We ran GGA-PBE on zinc blende ZnS (space group F4̄3m, No. 216) (-2.4% [110] uniaxial strain, lateral dimensions fixed) and found that its average nearest-neighbor distance is 2.337 Å, its d_min(Zn–first shell) is 2.337 Å and its distance from zinc to the furthest atom in its first coordination sphere is 2.347 Å. When Sc₅InN₆ (space group Cmmm, No. 65) (under biaxial strain of +1.5% in the (100) plane) is calculated with optB88-vdW, the electron effective mass m* is 0.29 mₑ. When MgS (space group P6₃mc, No. 186) is calculated with PET-MAD-S 1.6 (machine-learned potential), the average volume per atom is 23 Å³ per atom. As measured, MgS (Fm-3m) has a volume of 17.61 Å³/atom (diffraction). We ran MACE-MPA-0+D3(BJ) (machine-learned potential) on GeSiS₄ (space group I4̄, No. 82) and found that its heat of formation is -0.6 eV per atom. We ran TPSS on Y₂VCrO₆ (space group P4/mmm, No. 123) and found that its magnetic moment per atom is 0.5 Bohr magnetons per atom. When ZrPtS₄ (space group P2/m, No. 10) is calculated with PBE+D3(BJ), the calculated energy gap is 0.6 eV. We ran rev-vdW-DF2 on Hf5Se6Te4 (space group P3m1) and found that its calculated energy gap is 0.0 eV. We ran GGA-PBEsol on a sheet of CdCl₂ (remark: without LO-TO splitting) and found that its ω_max(Γ) is 245 1/cm. When YCl₃ (space group P6₃/m, No. 176) (ε_[0001] = -0.8%, uniaxial) is calculated with r²SCAN, the electron effective mass m* is 1.28 mₑ. We ran GGA-PBE on YScSi2O7 (space group C2) and found that its average nearest-neighbor distance at the 6-coordinate Sc site is 2.140 Å. When LiMg2Mn3O8 (space group R3m) (-1.2% biaxial strain in the (0001) plane) is calculated with CHGNet 0.3.0 (machine-learned potential), the strain energy Es is 1.619 meV/atom and the mean in-plane stress σ∥ (positive = tensile) is -2.070 GPa. When Sc₃Ta₃Al₂N₂ (space group Amm2, No. 38) is calculated with MACE-MPA-0 (machine-learned potential), the average volume per atom is 16 Å³ per atom. We ran PET-OMAD-S (machine-learned potential) on TlCN₂ (space group P6₃/mmc, No. 194) and found that its average volume per atom is 16 Å³ per atom. When Ca4PSbO (space group I4mm) is calculated with PBE+D3(BJ), the hole effective mass (harmonic mean over directions) is 0.325 mₑ. We ran HSE06@PBE on MgTa2O6 (space group P42/mnm) (-1.6% uniaxial strain along [001]) and found that its calculated direct band gap is 4.840 eV. Experiment gives unstrained MgTa2O6 (P42/mnm) a band gap of 4.28 eV (absorption edge in optical transmission). When Mo₂Fe (space group Fmmm, No. 69) (ε_[001] = +2%, uniaxial) is calculated with GGA-PBE, the average DOS within approximately ±0.2 eV of the Fermi level is 0.695 states/eV per atom, the average Fermi velocity is 5.247 10⁵ m/s, the spin polarization P close to the Fermi level is 8.00 %, the largest atomic spin magnetic moment is 2.268 Bohr magnetons, the strain energy Es is 3.938 meV/atom and the uniaxial stress σ (positive in tension) is 4.694 GPa. When NaLiClBr (space group R3m, No. 160) (ε_[0001] = -0.75%, uniaxial) is calculated with PET-MAD-S 1.6 (machine-learned potential), the average volume per atom is 21 Å³ per atom. We ran GGA-PBE on GeAs₂S₂Te₂ (space group Imm2, No. 44) and found that its average volume per atom is 26 Å³ per atom. We ran MACE-MPA-0 (machine-learned potential) on WMoO4 (space group Cmmm) (remark: doubtful: it relaxed to a cell whose proportions differ from the given one's by over 8%) and found that its softest optical mode frequency at q = 0 (negative if unstable) is 126.2 1/cm. We ran GGA-PBE on Fe₂IrPd₂Ni₃ (space group Pmm2, No. 25) and found that its magnetic moment per atom is 1.2 Bohr magnetons per atom. When ScInAl2N4 (space group P3m1) (-0.75% biaxial strain in the (11-20) plane) is calculated with GGA-PBE (remark: without LO-TO splitting), the ω_max(Γ) is 778 1/cm. We ran PET-OMat-S (machine-learned potential) on Mo3CrN4 (space group P-6m2) (P3m1 order with 6% unlike pairs) and found that its average volume per atom is 10 Å³ per atom. When Ga₂AlN₃ (space group P3m1, No. 156) (P = 3 GPa) is calculated with HSE06@PBE, the calculated direct band gap is 3.808 eV. When Ga2AlN3 (alloy, P63mc) is measured, the band gap is 4.09 eV (film, photoluminescence peak). We ran AM05 on GaAlSb2 (space group P-4m2) and found that its average volume per atom is 29 Å³ per atom.